DFT results

crystal, symmetry, system, functional, work function [eV], lab value
LaCu2B2C(1 0 1) surface, No. 139, -, DFT-r2SCAN, 2.15, -
fcc Al(1 0 0) surface, -, -, DFT-PBE, 4.24, "work function = 4.2 eV (single crystal, (100) face, photoelectric)"
β-MoB(1 5 0) surface, No. 63, -, r2SCAN+rVV10, 4.72, -
SrYTe2(10-17) surface, No. 166, -, DFT-PBE, 2.96, -
alpha-Ta5Si3(1 0 1) surface, -, -, r2SCAN+rVV10, 4.23, -
Rb2Pt3Tl5, Fmmm, (001) surface, DFT-r2SCAN, 1.25, -
WS3(2 0 -1) surface, No. 11, -, r2SCAN+rVV10, 5.82, -
CaNi2As2(1 0 3) surface, No. 139, treated as non-magnetic, DFT-PBE, 4.00, -
BaCu2, P6/mmm, (10-11) surface, DFT-PBE, 2.70, -
BaSrPtBi(1 1 0) surface, No. 216, -, DFT-r2SCAN, 3.47, -
BaPt(2 1 0) surface, No. 221, -, DFT-PBE, 2.23, -
OsPtSi(0 1 1) surface, No. 62, -, DFT-r2SCAN, 5.12, -
Cs4LiSiO4, P-1, (100) surface, DFT-PBE, 1.80, -
marcasite-type OsP2, Pnnm, (101) surface, DFT-r2SCAN, 5.06, -
LiPt(0001) surface, No. 187, -, DFT-r2SCAN, 2.63, -
HfZr2(0 1 0) surface, No. 63, -, DFT-r2SCAN, 3.78, -
B2 RhAl(2 1 1) surface, No. 221, -, DFT-r2SCAN, 4.43, -
D019 ZrNi3, P63/mmc, "(10-10) surface, no spin", DFT-r2SCAN, 3.86, -
CaBe2Ge2-type LaNi2As2(1 0 0) surface, -, treated as non-magnetic, DFT-PBE, 3.91, -
Pd6P(1 1 4) surface, No. 139, -, DFT-r2SCAN, 5.08, -
Y2Ru2Al, Cmmm, (111) surface, DFT-r2SCAN, 4.23, -
Lu2In, P63/mmc, (11-20) surface, DFT-PBE, 3.64, -
Th2CN(1 0 0) surface, No. 141, -, DFT-PBE, 2.06, -
PdPtGe, Pnma, (111) surface, DFT-r2SCAN, 4.79, -
D022 TaPd3(0 0 1) surface, No. 139, -, r2SCAN+rVV10, 4.32, -
β-ThSi2(20-21) surface, -, -, DFT-PBE, 3.88, -
Hf2Pb(0 0 1) surface, No. 139, -, r2SCAN+rVV10, 4.95, -
Ti2Os(1 1 0) surface, No. 139, -, DFT-PBE, 4.30, -
B2 ScPt, Pm-3m, (110) surface, DFT-PBE, 3.64, -
CsCo2Sb2(0 0 1) surface, No. 139, treated as non-magnetic, r2SCAN+rVV10, 1.59, -
AcRh2B2, Fddd, (110) surface, DFT-r2SCAN, 3.52, -
Ac2AgAu(1 1 0) surface, No. 225, -, DFT-PBE, 2.89, -